crystal & space group & system & method & result & expt. \\
\hline
Zn4MnSe4Te & #82 & - & PBEsol & second-order elastic constant C33 79.29 GPa; second-order elastic constant C44 31.97 GPa; largest local spin magnetic moment μ_spin 4.215 μB; Poisson's ratio (Voigt–Reuss–Hill average) 0.326; aggregate compressional wave velocity VP 4.135 km/s; transverse wave speed cT in a polycrystalline solid 2.102 km/s & - \\
LaAu2Cd2 & #139 & at the lattice parameters of LaAu2Zn2 & r²SCAN & second-order elastic constant C33 221.2 GPa; second-order elastic constant C44 34.14 GPa; Poisson's ratio (Voigt–Reuss–Hill average) 0.445 & - \\
2H-NbS2 & P63/mmc & started as trigonal prismatic (2H) & rVV10 & second-order elastic constant C33 52.21 GPa; second-order elastic constant C44 4.54 GPa; energy per atom referenced to the P63/mmc structure 0.39 meV atom⁻¹; Poisson's ratio (Voigt–Reuss–Hill average) 0.325 & - \\
Ti2SiMoC4 & #156 & - & PBEsol & second-order elastic constant C33 341.5 GPa; second-order elastic constant C44 33.58 GPa; Poisson's ratio (Voigt–Reuss–Hill average) 0.367; aggregate compressional wave velocity VP 7.727 km/s; transverse wave speed cT in a polycrystalline solid 3.540 km/s; Debye temperature from elastic wave velocities 517.2 K & - \\
Ti4MoWNi2 & P4/mmm & - & PBEsol & second-order elastic constant C33 284.8 GPa; second-order elastic constant C44 55.87 GPa; Poisson's ratio (Voigt–Reuss–Hill average) 0.354; aggregate compressional wave velocity VP 5.501 km/s; transverse wave speed cT in a polycrystalline solid 2.615 km/s; Debye temperature from elastic wave velocities 360.7 K & - \\
Ti2Cu2Co2ZnAl & #115 & - & r²SCAN & second-order elastic constant C33 212.8 GPa; second-order elastic constant C44 101.0 GPa; Poisson's ratio (Voigt–Reuss–Hill average) 0.334; aggregate compressional wave velocity VP 6.003 km/s; transverse wave speed cT in a polycrystalline solid 2.999 km/s; Debye temperature from elastic wave velocities 430.4 K & - \\
4H-germanium & - & - & r²SCAN & second-order elastic constant C33 178.5 GPa; second-order elastic constant C44 46.64 GPa; Poisson's ratio (Voigt–Reuss–Hill average) 0.211; Vickers hardness (empirical model) 8.260 GPa; aggregate compressional wave velocity VP 5.317 km/s; transverse wave speed cT in a polycrystalline solid 3.219 km/s & Ge (Fd-3m): Poisson's ratio 0.28, Knoop hardness 7.65 GPa, longitudinal speed of sound 5400 m/s, transverse speed of sound 3.1 km/s (293 K) \\
HgInPS & #160 & at the lattice parameters of HgInPSe & r²SCAN & second-order elastic constant C33 103.8 GPa; second-order elastic constant C44 21.39 GPa; Poisson's ratio (Voigt–Reuss–Hill average) 0.274; aggregate compressional wave velocity VP 3.738 km/s; transverse wave speed cT in a polycrystalline solid 2.086 km/s; Debye temperature from elastic wave velocities 229.2 K & - \\